First-principles data

At the B1WC level, MnNaCs₂H₆ (space group P3̄m1, No. 164) ((0001) in-plane biaxial strain of -3%) shows a net magnetization of 0.20 μB per atom.
At the GGA-PBEsol level, GaCuO₂ (space group C2, No. 5) (ordered I4̄ structure) (remark: doubtful: a label or description may not fit the structure that was computed) shows an energy difference ΔE with respect to the I4̄2d ordered configuration of -6.920 meV per atom.
At the GGA-PBEsol level, Nb4Re (space group I4/m) shows an enthalpy of formation of -0.16 eV/atom.
According to GGA-PBEsol, CrAsSiO (space group Pmma, No. 51) has a density of electronic states g(E) within roughly 0.2 eV on either side of the Fermi level of 0.431 states/eV per atom, a spin polarization ratio near the Fermi energy of 23.25 % and a maximum site-projected spin moment of 2.337 μB.
At the HSE level, Ga4Al3As7 (space group R3) shows a calculated Eg^dir of 1.980 eV and a reciprocal of the direction-averaged inverse hole effective mass of 0.190 m_e.
At the HSE level, ZnRh₂Nb (space group Fm3̄m, No. 225) (remark: doubtful: it includes the strain energy of another functional's geometry) shows an enthalpy of formation of -0.67 eV/atom.
At the r2SCAN+D3(BJ)-ATM level, ZnCu₂CdSc₄ (space group R3̄m, No. 166) ((0001) plane strained biaxially by +1.5%, remaining dimensions unchanged) shows a density of electronic states g(E) within roughly 0.2 eV on either side of the Fermi level of 0.720 states/eV per atom, a strain energy Es of 5.442 meV per atom and an average in-plane stress (tensile positive) of 3.047 GPa.
According to LDA, LiCu3ZrTe4 (space group P-43m) (+3.6% shear strain between [001] and [110]) has a calculated Eg^dir of 1.716 eV.
At the r²SCAN level, Zn₄Pd₇NiHf₄ (space group P4̄3m, No. 215) shows a density of electronic states g(E) within roughly 0.4 eV on either side of the Fermi level of 0.530 states/eV per atom.
At the HSE level, BAl₃P₂As₂ (space group Cmm2, No. 35) shows an enthalpy of formation of -0.42 eV/atom.
According to GGA-PBEsol, PtCuAl2 (space group Imm2) has an enthalpy of formation of -0.50 eV/atom.
At the r²SCAN level, Ba2Au3In4Ga (space group P-4m2) shows a mean atomic volume of 26.4 Å3/atom.
According to PET-MAD-S 1.6+D3(BJ) (machine-learned potential), C₁₄H₄F₆N₄ (space group P1̄, No. 2) has a mean atomic volume of 10.9 Å3/atom. When it is measured, the volume is 11.05 Å³/atom (100 K, diffraction).
At the r²SCAN level, MnGe₄Se₅ (space group Immm, No. 71) shows a volumetric mass density of 5.639 g/cm^3, a mean nearest-neighbour (NN) spacing of 2.761 angstrom, an a of 3.950 angstrom, a cell length b of 5.591 angstrom, a c of 19.74 angstrom and an average nearest-neighbor distance at the 6-coordinate Mn site of 2.749 angstrom.
According to LDA, Ag7Cu (space group C2/m) has a calculated energy gap of 0.00 eV.
According to GGA-PBEsol, Ba2RuHgO6 (space group Fm-3m) has a density of electronic states g(E) within roughly 0.2 eV on either side of the Fermi level of 0.540 states/eV per atom, a spin polarization ratio near the Fermi energy of 98.57 %, a shear modulus (VRH average) of 29.13 GPa, a VRH Young's modulus of 81.14 GPa, a stiffness matrix element C11 of 175.6 GPa and a stiffness matrix element C12 of 101.2 GPa.